DFT results

* WReS3Se [P3m1]: rVV10 E_f -0.5 eV per atom
* indium gallium aluminum antimonide InGa4AlSb6 [Cm], -3% biaxial strain in the (001) plane: LDA strain-induced change in total energy 16.87 meV/atom, mean in-plane stress σ∥ (positive = tensile) -3.225 GPa
* scandium gallium aluminum oxide ScGaAl2O6 [R3], R3 order with 100% unlike pairs: PBEsol volume per atom 9 Å³ per atom
* CuInSe2 [P-4m2], +1% uniaxial strain along [001]: PET-OMat-S (machine-learned potential) volume per atom 25 Å³ per atom; vs experiment: unstrained CuInSe2 (I-42d): volume = 24.30 Å³/atom (293 K, diffraction)
* ZnCr2O4 [Fd-3m], +1.2% biaxial strain in the (001) plane: optB86b-vdW+U (remark: not the ground state) highest spin magnetic moment among all atomic sites 2.935 μB
* Ni6CSn2 [P-62m]: PBE volume per atom 13 Å³ per atom
* Pb3In5 intermetallic [C222]: PBEsol DOS within ~0.2 eV of EF 0.491 states/eV per atom
* Cu3Au-type Ni3Mn: PBEsol density ρ 8.912 g/cc, mean nearest-neighbor separation 2.478 Å, unit-cell edge length a 3.505 Å, ⟨d⟩ from the Mn site to its 12 NNs 2.478 Å; vs experiment: a = 3.59 Å (295 K)
* Fe5Ga3Al2 intermetallic [C2/m]: PBE density ρ 7.109 g/cc, mean nearest-neighbor separation 2.606 Å, unit-cell edge length a 8.245 Å, unit-cell parameter b 3.709 Å, lattice constant c 8.286 Å, conventional unit cell angle β 90.44 degrees
* Y2GeSiO7 [Cm], -0.5% uniaxial strain along [001]: HSE06@PBE calculated energy band gap 6.2 eV
* I-AuBr, +2% biaxial strain in the (110) plane: LDA (remark: doubtful: it relaxed to a cell whose proportions differ from the given one's by over 8%) strain-induced change in total energy 1.570 meV/atom, mean in-plane stress σ∥ (positive = tensile) 0.499 GPa
* Fe3Sn [Pm-3m], on the lattice of Fe3Ga: LDA (VWN) DOS within ~0.2 eV of EF 0.931 states/eV per atom, Fermi velocity averaged over the Fermi surface 1.977 10⁵ m/s, near-EF spin polarization -65.40 %, highest spin magnetic moment among all atomic sites 2.046 μB; vs experiment: unstrained Fe3Sn (D0_19, P63/mmc): ordered moment = 2.27 μB (for Fe, 77 K)
* TiNbCo4 [Pmma], +2.4% biaxial strain in the (010) plane: PET-OMat-S (machine-learned potential) volume per atom 13 Å³ per atom
* Pd4GePb [P-6m2]: PBEsol E_f -0.3 eV per atom
* LiGaO2 [P41212]: HSE06@PBE calculated energy band gap 5.0 eV; vs experiment: LiGaO2 (Pna21): band gap = 5.2 eV
* alpha-Si3N4 [P31c], -2.4% biaxial strain in the (0001) plane: r2SCAN+D3(BJ)-ATM strain-induced change in total energy 19.19 meV/atom, mean in-plane stress σ∥ (positive = tensile) -12.64 GPa